DFT results

tetragonal ZrPd [P4/nmm, no. 129]
functional: r²SCAN
calculated band gap Eg: 0.0 eV

orthorhombic MgTi₂O₄ [Cmcm, no. 63], biaxially strained by -3% in the (001) plane
functional: r²SCAN
calculated band gap Eg: 0.0 eV

monoclinic C₅Cl₃MnO₅Sn [P2₁/c, no. 14], biaxially strained by -1% in the (001) plane
functional: r2SCAN+rVV10
largest Mn–ligand distance in the first coordination shell: 1.855 angstrom

NpCo2Si2 [I4/mmm]
functional: r²SCAN
remark: not the ground state
mean atomic volume: 15 Å³/atom

cubic indium trifluoride (InF₃) [Pm-3m, no. 221]
functional: LDA+SOC
calculated Eg^dir: 4.118 eV
lab value: InF3 (R-3c): band gap 8.2 eV

cubic TaNi [Pm-3m, no. 221], cell parameters taken from TaCu
functional: LDA
net magnetic moment μ: 0.0 Bohr magnetons per atom

trigonal Ge₆SSe₃Te₂ [P3m1, no. 156]
functional: PET-MAD-S 1.6 (machine-learned potential)
mean atomic volume: 25 Å³/atom

tetragonal ordered Hf₀.₅Ti₀.₅PdGe₂ [P4mm, no. 99]
functional: LDA
remark: doubtful: it includes the strain energy of another functional's geometry
E_f: -0.6 eV/atom

orthorhombic ordered Sn₀.₂₅Ge₀.₅Si₀.₂₅O₂ [Cmmm, no. 65], [010] axis strained by +1.6%, remaining dimensions unchanged
functional: LDA
effective mass of electrons: 0.25 m_0

tetragonal RbNa₂MnO₄ [I-4, no. 82], cell parameters taken from RbNa₂ReO₄
functional: rMS-RPBEl
net magnetic moment μ: 0.2 Bohr magnetons per atom

Cd3SbBr3 [Pm-3m], -3.6% biaxial strain in the (111) plane, other dimensions held
functional: GGA-PBEsol
DOS within ~0.2 eV of EF: 0.164 states/eV per atom
strain-induced change in total energy: 26.74 meV per atom
mean in-plane stress (negative in compression): -4.471 GPa

rhombohedral Ni₇Co [R-3m, no. 166]
functional: r²SCAN
DOS within ~0.2 eV of EF: 1.031 states/eV per atom
DOS spin polarization near EF: -69.61 %
largest single-site spin moment (m_max): 2.107 μB

Rb4IrO4 [C2/m]
functional: MACE-MPA-0+D3(BJ) (machine-learned potential)
E_f: -1.4 eV/atom

tetragonal ZrRhAl₅ [P4/mmm, no. 123], biaxially strained by -0.8% in the (100) plane
functional: LDA
DOS within ~0.2 eV of EF: 0.321 states/eV per atom
strain-induced change in total energy: 2.002 meV per atom
mean in-plane stress (negative in compression): -2.398 GPa

rhombohedral RbK₄CuAs₂ [R-3m, no. 166]
functional: GGA-PBEsol
remark: doubtful
hole eff. mass (directional harmonic avg.): 1.011 m_0

orthorhombic VAu₂ [Cmcm, no. 63]
functional: PET-OMat-S (machine-learned potential)
mean atomic volume: 17 Å³/atom
lab value: volume 15.93 Å³/atom (diffraction)

monoclinic C₄H₂₁NO₆ [P2₁/m, no. 11], at 2 GPa
functional: r2SCAN+D3(BJ)
remark: doubtful: two programs disagree under rVV10
hole eff. mass (directional harmonic avg.): 3.640 m_0

cubic Pb₂TiSnO₆ [Fm-3m, no. 225]
functional: HSEsol
calculated band gap Eg: 3.7 eV

tetragonal ordered Ca₀.₅Sr₀.₅ZrO₃ [I-42m, no. 121], at 4 GPa
functional: rigid-ion Morse (force field)
mean atomic volume: 13 Å³/atom

tetragonal Sr₄CuAuSb₂ [P4/mmm, no. 123]
functional: optB88-vdW
bulk modulus B: 39 GPa

orthorhombic Ag₂SnBiTe₄ [Cmmm, no. 65]
functional: WC
calculated band gap Eg: 0.0 eV

monoclinic ordered Sn₀.₃₇₅Ge₀.₆₂₅Se [Cm, no. 8], Cm atomic arrangement with 25% mixed pairs
functional: r²SCAN
remark: doubtful: it includes the strain energy of another functional's geometry
energy relative to the Cm ordering with 75% unlike pairs: 3.632 meV per atom

tetragonal CrFePt₆ [P4/mmm, no. 123], biaxially strained by -1.6% in the (110) plane
functional: PBEsol+DMFT
largest lasting magnetic moment of any d shell in the paramagnetic regime: 3.517 μB
max. instantaneous d moment: 3.762 μB

tetragonal NpOSe [P4/nmm, no. 129], +1.6% strain applied along the [100] axis
functional: GGA-PBEsol
mean atomic volume: 17 Å³/atom
lab value: unstrained NpOSe (P4/nmm): volume 17.31 Å³/atom (100 K, diffraction)

In3Ga5N5As3 [Pmm2]
functional: HSE06
remark: doubtful: it includes the strain energy of another functional's geometry
E_f: -0.1 eV/atom

Sb2S3 [P21/m]
functional: PBEsol+D3(BJ)
hole eff. mass (directional harmonic avg.): 0.340 m_0

trigonal MgLuNi₂P₂ [P-3m1, no. 164], cell parameters taken from MgLaNi₂P₂
functional: PBEsol+DMFT
largest lasting magnetic moment of any d shell in the paramagnetic regime: 0.081 μB
max. instantaneous d moment: 0.949 μB
m*/m_band: 1.264

Zn5In2O8 [I-4m2]
functional: r²SCAN
remark: doubtful
hole eff. mass (directional harmonic avg.): 0.647 m_0

tetragonal MnAu₄Cd₃ [I4/mmm, no. 139]
functional: MACE-MPA-0 (machine-learned potential)
E_f: -0.1 eV/atom

triclinic ordered AgSn₀.₅Ge₀.₅SiP₃ [P1, no. 1], P1 atomic arrangement with 43% mixed pairs
functional: HSE06
remark: doubtful: it includes the strain energy of another functional's geometry
E_f: -0.1 eV/atom

orthorhombic Li₂ZnGeS₄ [Aem2, no. 39]
functional: TPSSh
calculated band gap Eg: 3.6 eV
lab value: Li2ZnGeS4 (β, monoclinic, Pc): band gap 3.49 eV

N [P63/mmc], +2% biaxial strain in the (0001) plane
functional: LDA
hole eff. mass (directional harmonic avg.): 2.357 m_0
strain-induced change in total energy: -0.113 meV per atom
mean in-plane stress (negative in compression): 0.107 GPa